Calculations on monoclinic silicon dioxide (SiO₂) (#9) with DFT-PBEsol yield a volume of 15.5 Å³/atom. Experiment gives SiO2 (Cc) a volume of 14.74 Å³/atom (diffraction). Calculations on orthorhombic tantala (Ta₂O₅) (#65) with PET-OMAD-S (machine-learned potential) yield a volume of 13.8 Å³/atom. When Ta2O5 (Pmmm) is measured, the volume is 12.73 Å³/atom (diffraction). With DFT-r2SCAN, we obtain for L12 Au₃Cu a volume of 16.2 Å³/atom. In the lab, it shows a volume of 15.76 Å³/atom (diffraction). With DFT-PBE, we obtain for monoclinic Zr₂GeSi₃N₈ (#12) a volume of 10.6 Å³/atom.